Simulation summary

Within a hybrid's calculation of manganese's light (HSE06 ΔSCF on r²SCAN+U's structure, scaled to measurement), Ba<sub>3</sub>KSbO<sub>6</sub> (R-3c) is found to have a photon energy of the ²E_g → ⁴A_2g line of tetravalent manganese of 1.86 eV.
Within a hybrid's calculation of manganese's light (HSE06 ΔSCF on r²SCAN+U's structure, scaled to measurement), STGS (Sr<sub>3</sub>Ga<sub>3</sub>TaSi<sub>2</sub>O<sub>14</sub>) (P321) is found to have a photon energy of the ²E_g → ⁴A_2g line of tetravalent manganese of 1.87 eV.
Within a hybrid's calculation of manganese's light (HSE06 ΔSCF on r²SCAN+U's structure, scaled to measurement), cubic rubidium tantalate is found to have a photon energy of the ²E_g → ⁴A_2g line of tetravalent manganese of 1.74 eV.
Within a hybrid's calculation of manganese's light (HSE06 ΔSCF on r²SCAN+U's structure, scaled to measurement), Na2ZrO3 (C2/m) is found to have a photon energy of the ²E_g → ⁴A_2g line of tetravalent manganese of 1.89 eV.
NbInZn<sub>2</sub>O<sub>6</sub> (R3) (ion: Mn4+) was studied in a hybrid's calculation of manganese's light (HSE06 ΔSCF on r²SCAN+U's structure, scaled to measurement), where its photon energy of the ²E_g → ⁴A_2g line of tetravalent manganese equals 1.87 eV.
Within a hybrid's calculation of manganese's light (HSE06 ΔSCF on r²SCAN+U's structure, scaled to measurement), tantalum oxyphosphate (TaO(PO<sub>4</sub>)) (P4/nmm) (ion: Mn4+) is found to have a photon energy of the ²E_g → ⁴A_2g line of tetravalent manganese of 1.60 eV.
K2ZrO3 (C2/m) was studied in a hybrid's calculation of manganese's light (HSE06 ΔSCF on r²SCAN+U's structure, scaled to measurement), where its photon energy of the ²E_g → ⁴A_2g line of tetravalent manganese equals 1.95 eV.
Within a hybrid's calculation of manganese's light (HSE06 ΔSCF on r²SCAN+U's structure, scaled to measurement), K3ThSbO6 (R-3c) is found to have a photon energy of the ²E_g → ⁴A_2g line of tetravalent manganese of 1.76 eV.
AlInO<sub>3</sub> (Pnma) was studied in a hybrid's calculation of manganese's light (HSE06 ΔSCF on r²SCAN+U's structure, scaled to measurement), where its photon energy of the ²E_g → ⁴A_2g line of tetravalent manganese equals 1.80 eV.